DFT results

Mo2RuNi (space group P4/mmm, tetragonal) by PBEsol (remark: without LO-TO splitting) -> ω_max(Γ) 242 cm⁻¹
LiCu3TiTe4 (space group P-43m, cubic), +1.5% biaxial strain in the (111) plane by PBEsol (remark: without LO-TO splitting) -> ω_max(Γ) 339 cm⁻¹
TiNi5P (space group P4/mmm) by r²SCAN -> lowest optical phonon frequency at Γ (imaginary shown as negative) 159.2 cm⁻¹
CaY4Se7 (space group Cm, monoclinic) by PBEsol -> electron band mass 0.56 mₑ
YNiB2 (space group Amm2, orthorhombic) by CHGNet 0.3.0 (machine-learned potential) -> volume per atom 14 Å3/atom
AuSeO3 (space group P2_1/m, monoclinic) by PBEsol -> average Au-site bond length (first coordination sphere) 2.447 Å
tetragonal strontium hafnate, +3% biaxial strain in the (001) plane, other dimensions held by rMS-RPBEl -> calculated min. direct gap 4.092 eV [experiment: SrHfO3 (Pnma): band gap = 6.1 eV (film, spectroscopic ellipsometry)]
BeOsSn (space group I4mm, tetragonal) by PBEsol (remark: without LO-TO splitting) -> ω_max(Γ) 445 cm⁻¹
chalcostibite CuSbS2 (space group Pnma), -1% biaxial strain in the (001) plane by PET-MAD-S 1.6 (machine-learned potential) -> direction-averaged lattice contribution to the thermal conductivity at 300 K 2.640 W/(m K), average κ_L at 300 K (isotopically pure) 2.648 W/(m K) [experiment: unstrained CuSbS2 (Pnma): thermal conductivity = 1.5 W/(m K) (300 K)]
V4Ni (space group C2/m, monoclinic) by r²SCAN -> shortest bond length from Ni to its first coordination sphere 2.464 Å, d_max from Ni to its first coordination shell 2.956 Å
TaW2Mo (space group F-43m, cubic) by PBEsol -> density of states within about 0.2 eV of the Fermi energy 0.413 states/eV per atom, average v_F 7.881 10⁵ m/s, modulus of rigidity (Hill average) 128.0 GPa, E_Hill 334.2 GPa, elastic tensor component C11 490.1 GPa, elastic tensor component C12 184.8 GPa
TaRhCoZn (space group I-4m2, tetragonal), at 20 GPa by HSE06 -> density of states within about 0.2 eV of the Fermi energy 0.240 states/eV per atom, average v_F 7.418 10⁵ m/s